Simulation summary

We ran r²SCAN+D3(BJ) on InAlBSb3 (space group Imm2) and found that its cell volume per atom is 26.8 Å^3/atom. Experimentally, As2O3 (P21/c) has a volume of 15.41 Å³/atom (diffraction). We ran rev-vdW-DF2 on monoclinic diarsenic trioxide (As2O3) (space group C2, No. 5) and found that its cell volume per atom is 17.1 Å^3/atom.